First-principles data

Crystal; Symmetry; Case; experimental value; Functional; Remark; Result
scandium gallium tantalum oxide ScGaTa₂O₈; #44; at 5 GPa; -; PBE; -; volume 11 Å3/atom
intermetallic Pt₂LiZn; #123; -; -; PBE; -; lowest zone-center optical phonon frequency (negative if imaginary) 93.19 1/cm
CaCO₃; #167; at 5 GPa; CaCO3 (calcite, R-3c): highest zone-centre phonon 1440 cm⁻¹ (powder, film, micro-Raman); MACE-MPA-0 (machine-learned potential); without LO-TO splitting; highest phonon wavenumber at q = 0 (without LO–TO splitting) 1427 1/cm
intermetallic WMoCo₂; #65; -; -; AM05; -; calculated Eg 0.0 eV
CsCl-type LiAg; #221; -; -; PBE; -; DOS within ~0.2 eV of EF 0.291 states/eV per atom
WGeC₂; #156; -; -; PET-OMat-S (machine-learned potential); -; volume 13 Å3/atom
Fe₂PBr; #166; -; -; PBE; -; magnetic moment per atom 0.5 Bohr magnetons per atom
LiCuAl2; Fm-3m; -; -; LDA; -; lowest zone-center optical phonon frequency (negative if imaginary) 198.1 1/cm
α-SnO; -; started as Cmce (form 2); -; MACE-MPA-0 (machine-learned potential); doubtful: it includes the strain energy of another functional's geometry; energy relative to the Cmce phase (form 1) -109.0 meV per atom
niobium oxide Nb₂O₅; #59; -2% biaxial strain in the (010) plane; unstrained Nb2O5 (C2/c): volume 11.91 Å³/atom (diffraction); PET-OMat-S (machine-learned potential); -; volume 14 Å3/atom
MoCrC₂Se₂; #10; -; -; r²SCAN; doubtful: it includes the strain energy of another functional's geometry; E_f 0.6 eV per atom
GeSi₃; #156; -; -; PBEsol; -; me* 0.23 m0
GeSn2SSe2; P3m1; -; -; PBEsol; -; bulk modulus B0 49 GPa
RuCoInAl; P4mm; -; -; PBE; -; "density ρ 8.699 g/cm3; nearest-neighbor distance averaged over all atoms 2.602 Å; a-axis lattice constant 3.051 Å; c lattice constant 6.187 Å; In-site bond length averaged over the 14 nearest neighbours 2.882 Å"
Cs₂ZrBr₃I₃; #160; -; -; WC; doubtful: it includes the strain energy of another functional's geometry; E_f -1.6 eV per atom
KTaO3; Pm-3m; -; smallest direct gap 4.35 eV (single crystal, spectroscopic ellipsometry); PBE; -; calculated direct gap Eg,dir 2.832 eV
iron cobalt nitride Fe₂Co₂N; #123; -; -; WC; -; "DOS within ~0.2 eV of EF 0.927 states/eV per atom; near-EF spin polarization -40.82 %; largest atomic spin magnetic moment 2.261 μ_B"
intermetallic CoFe; #65; -; -; LAK; doubtful: it includes the strain energy of another functional's geometry; E − E(CuPt-type) -183.6 meV per atom
Sn2ScTaO6; Fm-3m; -; -; r²SCAN; -; hole conductivity effective mass (directional harmonic mean) 0.411 m0
CsRb2V2F9; P63/mmc; -; -; PBE+U; -; E_f -3.2 eV per atom
intermetallic Ti₂Co₃Al₃; #115; +0.75% biaxial strain in the (001) plane; -; PBE; -; "DOS within ~0.2 eV of EF 1.000 states/eV per atom; energy difference ΔE with respect to the unstrained lattice 0.808 meV per atom; average in-plane stress (σxx + σyy)/2 (tensile > 0) 1.362 GPa"
intermetallic TiCo₄Al₈; #139; -; -; SevenNet-0 (machine-learned potential); -; c44 39.62 GPa
In₄Se₃S; -; sheet, +2.4% biaxial strain in its plane; -; r²SCAN; -; calculated direct gap Eg,dir 1.639 eV
Ge₅Si; #156; -2% biaxial strain in the (0001) plane; -; Tersoff (force field); -; volume 21 Å3/atom
W₂Sn₂S₃Se₅; #6; -; -; optB88-vdW; doubtful: it includes the strain energy of another functional's geometry; E_f -0.3 eV per atom
intermetallic RuRhCo₂; #123; -; -; PET-OMat-S (machine-learned potential); -; E_f 0.1 eV per atom
GeSiO₄; #5; -1.5% uniaxial strain along [001], other dimensions held; -; HSE06@PBE; -; calculated direct gap Eg,dir 6.115 eV
Hf2TiNbN4; Cmmm; -0.5% biaxial strain in the (001) plane; -; LDA; -; calculated Eg 0.0 eV
yttrium scandium gallium nitride Y₂ScGaN₄; #99; on the lattice of Y2ScInN4; -; r²SCAN; -; calculated direct gap Eg,dir 0.920 eV
MgSO; #160; +0.8% biaxial strain in the (0001) plane; -; PBEsol; -; "energy difference ΔE with respect to the unstrained lattice 0.731 meV per atom; average in-plane stress (σxx + σyy)/2 (tensile > 0) 1.173 GPa"
indium phosphide InP; #186; on the lattice of InAs; "unstrained InP (F-43m): Poisson's ratio 0.36, transverse speed of sound 3.1 km/s; unstrained InP (zincblende, F-43m): longitudinal speed of sound 5.13 km/s (300 K), Debye temperature 321 K (0 K)"; PBE; doubtful; "c44 22.82 GPa; Hill-averaged Poisson ratio 0.185; aggregate compressional wave velocity VP 4.088 km/s; polycrystalline transverse sound velocity 2.542 km/s; θD^el 270.0 K"
cadmium mercury sulfide CdHgS₂; #156; -; -; PW91; -; volume 26 Å3/atom